Simulation summary

## Nb (Im-3m)
GGA-PBE results
cell volume per atom: 18.0 Å3/atom
lab value: volume 18.56 Å³/atom (diffraction)

## CdZnW₂O₈ (P2), +1.5% shear strain between [001] and [010]
GGA-PBEsol results
remark: doubtful
hole effective mass (harmonic mean over directions): 1.057 m_e

## PbSi₂CGe₂ (P3m1), -1.6% biaxial strain in the (0001) plane
rVV10 results
ε_zz (z normal to the (0001) plane): 0.948 %

## GeSiO₄ (C2), at 9 GPa
DFT-LDA results
cell volume per atom: 11.7 Å3/atom